Simulation summary

r2SCAN meta-GGA predicts that tetragonal Rh2ZrGa (I4/mmm) has a compression modulus of 197 GPa. r2SCAN meta-GGA predicts that the monoclinic Ni3PtSi4 (210) surface (P21/m) (spin polarisation off) has a work function of 5.2 eV. PBEsol+DMFT at 600 K with a fixed double counting, paramagnetic gives rhombohedral Fe2Ir3 (R-3m) a DMFT-calculated electronic gap of the paramagnet of 0.0 eV, a DMFT mass enhancement of 3.20, a Sommerfeld parameter γ per f.u. in dynamical mean-field theory (DMFT) of 56.5 mJ/(mol K²), a max. local √⟨m_z²⟩ (DMFT) of 2.46 Bohr magnetons and a long-lived local magnetic moment (DMFT) of 1.90 Bohr magnetons. HSE06 hybrid DFT predicts that monoclinic LiPH2Se2 (C2/m) has a theoretical electronic band gap of 2.6 eV. G₀W₀@HSE06 gives AgZn2GaS4 (I-42m) a minimum direct G0W0 band gap (HSE06 starting point) of 3.20 eV and a minimum direct gap minus fundamental gap (G0W0 on HSE06) of 0.00 eV. DFT (PBEsol) gives Li6OsN4 (P42/nmc) a volume per atom of 10 Å³/atom. the RPA on the volume (on r²SCAN's orbitals) predicts that corundum-type Mg4Ta2O9 (P-3c1) has a V_RPA of 10.75 Å³/atom. Experimentally, it has a volume of 10.82 Å³/atom (diffraction). r2SCAN meta-GGA gives monoclinic Ba3RuO6 (P21/c) (remark: the magnetic order is undecided) a maximum local magnetic moment of 1.07 Bohr magnetons, a saturation magnetization of 0.14 T and an E(lowest non-FM order) − E(FM) of -2 meV per magnetic atom.